Simulation summary

Calculations on AgCrS₂ (silver chromium disulfide) [C2/m, No. 12] with MACE-MPA-0 (machine-learned potential) (remark: doubtful) yield a volume of 20.0 Å3/atom. In experiments on AgCrS2 (R3m), the volume is 18.11 Å³/atom (diffraction).